Computed values

With LDA, we obtain for Y2Si3O9 (P63/mcm) (on the lattice of La2Si3O9) a hole mass (harmonic mean over directions) of 2.977 m_e. With PBE, we obtain for NiAs-type aluminum phosphide (P63/mmc) (ε_biax = -0.5% in the (0001) plane) a lowest optical phonon at the zone centre (negative if imaginary) of 188.3 cm⁻¹. With PBEsol, we obtain for orthorhombic Ta10Ge3Si3 (Fmm2) (+0.8% uniaxial strain parallel to [100]) a computed band gap of 0.00 eV. Calculations on orthorhombic CaLi4B2O6 (Pnnm) (ε_biax = +3% in the (100) plane) with HSE06@PBE yield a computed smallest direct gap of 6.202 eV. Calculations on CoCr2VO6 (C2) with PBE+U yield a largest spin moment on one atom of 2.940 μB. Calculations on tetragonal AlScYN3 (I4mm) (at a pressure of 12 GPa) with PBEsol yield a volume of 11.0 Å³ per atom. Calculations on PbGeO3 (Pm-3m) (+2% uniaxial strain along [001], other dimensions held) with PBEsol (remark: doubtful) yield a uniaxial stress, positive in tension of 5.059 GPa. With PBEsol, we obtain for monoclinic Pd5Ge2Si3 (C2/m) (remark: doubtful: the average over energy may be far from the value at the Fermi level itself, and can even change the other way) a density of states within about 0.2 eV of the Fermi level of 0.331 states/eV per atom. Calculations on tetragonal SnBaCs2Br2Cl4 (I4/mmm) with r2SCAN yield a hole mass (harmonic mean over directions) of 0.614 m_e. Calculations on tetragonal ZrGa2BaO6 (P4/mmm) with PBEsol yield a formation energy of -2.34 eV per atom. With LDA, we obtain for Sc3In2Ga3 (P-6m2) a volume of 19.7 Å³ per atom. With r2SCAN, we obtain for Al3Te4 (Fd-3m) a density of states within about 0.4 eV of the Fermi level of 0.262 states/eV per atom. With PBEsol, we obtain for rhombohedral ZnHg4Se5 (R3m) (ε_biax = +1% in the (0001) plane, all other strains zero) an energy relative to the unstrained cell of 1.872 meV/atom and a mean in-plane stress, positive in tension of 1.127 GPa. With PBEsol+SOC, we obtain for an atomically thin sheet of NbInS3 (remark: doubtful) a density of states within about 0.2 eV of the Fermi level of 0.365 states/eV per atom. Calculations on monoclinic Ru2Cl3Br3 (Pm) (ε_biax = +1% in the (001) plane) with PBE+D3(BJ) yield a lattice constant a of 6.359 Å, a lattice constant b of 5.789 Å, a lattice constant c of 10.79 Å, a density of 4.585 g/cm³, a mean distance to the nearest neighbour of 2.414 Å and a shortest distance from Ru to its first shell of neighbours of 2.361 Å. With r2SCAN+rVV10, we obtain for SnGeSSe (Pmc21) a hole mass (harmonic mean over directions) of 0.287 m_e. Calculations on rhombohedral SrTiO3 (strontium titanate) (R3m) with GW (G0W0 from PBE) yield a computed smallest direct gap of 4.169 eV. In experiments on SrTiO3 (cubic perovskite, Pm-3m), the smallest direct gap is 3.75 eV (Γ-Γ). Calculations on tetragonal Hg2GeSe4 (I-4) with HSE06@PBE yield a computed smallest direct gap of 1.171 eV. When it is measured, the band gap is 1.17 eV (powder, UV-vis diffuse reflectance). With PBE, we obtain for trigonal LiSi2 (P-3m1) a formation energy of 0.06 eV per atom. With PBE, we obtain for Si3P4 (P63/m) (remark: doubtful: so small a gap may close between the k-points) a computed band gap of 0.03 eV. With rigid-ion Morse (force field), we obtain for rhombohedral SnMg2SiO6 (R3) (remark: without LO-TO splitting) a highest zone-center phonon frequency of 830 cm⁻¹. With r2SCAN, we obtain for In2Ga3Sb5 (R3m) (remark: doubtful) a density of states within about 0.2 eV of the Fermi level of 0.012 states/eV per atom. With SevenNet-l3i5+D3(BJ) (machine-learned potential), we obtain for La4ZrSi2O12 (R-3) (-1.6% biaxial strain in the (0001) plane) a volume of 11.6 Å³ per atom. With SevenNet-0 (machine-learned potential), we obtain for tetragonal CdAu6Li (P4/mmm) a formation energy of -0.25 eV per atom.